Simulation summary

trigonal ordered ZrS<sub>1.5</sub>Te<sub>0.5</sub> (P3m1), ε<sub>biax</sub> = -3% in the (0001) plane
functional: PBE+D3(BJ)
V/N: 22.3 A^3/atom

rhombohedral ordered Ga<sub>1.5</sub>Al<sub>0.5</sub>O<sub>3</sub> (R3), ε<sub>biax</sub> = +3% in the (0001) plane
functional: DFT (PBE)
V/N: 10.2 A^3/atom

trigonal CaIn<sub>2</sub>Si<sub>2</sub>O<sub>8</sub> (P-3c1)
functional: DFT (PBE)
V/N: 15.3 A^3/atom

Hg₇SeSTe₅ (Cm), +1.5% isotropic strain within the (001) plane
functional: DFT (LDA)
V/N: 31.9 A^3/atom

monoclinic ordered Hf<sub>0.5</sub>Zr<sub>0.5</sub>O<sub>2</sub> (Pc), ε<sub>biax</sub> = +0.5% in the (010) plane
functional: DFT (r2SCAN)
V/N: 11.7 A^3/atom

cubic ordered AlSb<sub>0.25</sub>As<sub>0.75</sub> (P-43m)
functional: PW91
V/N: 25.0 A^3/atom

rhombohedral ordered CdSe<sub>0.5</sub>Te<sub>0.5</sub> (R3m), ε<sub>biax</sub> = +1.5% in the (0001) plane
functional: PET-OMat-S+D3(BJ) (machine-learned potential)
V/N: 32.1 A^3/atom

orthorhombic ordered ScSbSe<sub>0.5</sub>S<sub>0.5</sub>Te<sub>2</sub> (Imm2)
functional: PET-OMat-S (machine-learned potential)
V/N: 28.9 A^3/atom

β-cristobalite silicon dioxide (Fd-3m), ε<sub>biax</sub> = -2% in the (110) plane
functional: PW91
V/N: 17.2 A^3/atom
measured: unstrained SiO2 (Fd-3m): volume 15.04 Å³/atom (diffraction)

anti-Ruddlesden-Popper Sr<sub>4</sub>P<sub>2</sub>O, ε<sub>biax</sub> = +4.5% in the (001) plane
functional: DFT (PBE)
V/N: 28.5 A^3/atom

tetragonal ordered Sr<sub>0.5</sub>Ca<sub>0.5</sub>ZrO<sub>3</sub> (P4/mmm)
functional: SCAN
V/N: 14.1 A^3/atom

tetragonal CuCd<sub>2</sub>GaS<sub>4</sub> (I-42m), ε<sub>biax</sub> = -1.2% in the (100) plane
functional: PET-MAD-S 1.6 (machine-learned potential)
V/N: 21.7 A^3/atom